DFT results

[r²SCAN] K3LiO2 (Pn-3m): volume = 19.2 Å³ per atom
[LC-ωPBE] Sr4Sb2O (I4mm): volume = 30.2 Å³ per atom
[GGA-PBEsol] AuPt2Zn5 (I4/mmm, tetragonal): energy of formation = -0.34 eV per atom
[MACE-MPA-0 (machine-learned potential)] CSiY3 (Pm-3m, cubic), lattice fixed to that of Sc3SiC: lowest optical phonon at the zone centre (negative if imaginary) = 109.5 cm⁻¹
[vdW-DF-cx] TaNb3Se2 (P4mm), +3% biaxial strain in the (001) plane: computed band gap = 0.00 eV
[PET-OMAD-S (machine-learned potential)] famatinite Cu3S4Sb (I-42m, tetragonal): volume = 18.9 Å³ per atom [expt.: volume = 19.55 Å³/atom (diffraction)]
[DD-r2SCANH] GeN2Sr (I-42d, tetragonal): computed band gap = 4.54 eV
[LDA] AlCo2Ge2 (P-3m1, trigonal), under biaxial strain of +2% in the (0001) plane: density of states within about 0.2 eV of the Fermi level = 0.357 states/eV per atom, energy relative to the unstrained cell = 8.836 meV/atom, mean in-plane stress, positive in tension = 5.203 GPa
[GGA-PBEsol] AlMo2Sb3 (P-4m2, tetragonal): lowest optical phonon at the zone centre (negative if imaginary) = 103.0 cm⁻¹
[r2SCANh] O7P4Pd2S5 (P1, triclinic) (remark: doubtful: the cell and its end members may not have kept one structure): energy of mixing from PdP2O6 and PdP2S6 in the Pmna structure = -3.010 meV/atom
[AM05] RbCsAg2Au2P2 (C2): energy of formation = -0.28 eV per atom
[HSE06+D3(BJ)] Ti2SnPtSe8 (P2/m): computed band gap = 0.00 eV
[TM] AsB4PSb2 (I-42m, tetragonal), ε_biax = +3% in the (001) plane, all other strains zero: energy relative to the unstrained cell = 24.13 meV/atom, mean in-plane stress, positive in tension = 8.159 GPa
[HSE] CuLaMgP2 (P3m1, trigonal): computed band gap = 1.06 eV
[rVV10] Cl4SSc4Se3 (Fmm2, orthorhombic) (remark: without LO-TO splitting): top optical phonon = 312 cm⁻¹
[HSE] AlIn2N3 (P-3m1, trigonal), under biaxial strain of -2.4% in the (0001) plane: computed smallest direct gap = 2.436 eV